Calculated properties

Task: estimate the GW (G₀W₀@PBEsol) result for Sc2InGaO6 (scandium indium gallium oxide) in P-3m1, no. 164 (1.5 GPa).
Answer: theoretical band gap 3.63 eV

Task: estimate the DD-RSH-CAM result for cubic BP (-2.4% equibiaxial strain in (111)).
Answer: theoretical band gap 1.74 eV
Measurements on unstrained BP (zincblende, F-43m) find a band gap of 2.1 eV (300 K).

Task: estimate the r2SCAN result for ScLaZnIn in F-43m.
Answer: theoretical band gap 0.00 eV

Q: What does HSE06 give for MgO (magnesium oxide) in Fm-3m, no. 225?
A: The theoretical band gap is 6.59 eV.
When it is measured, the band gap is 7.83 eV (rock salt).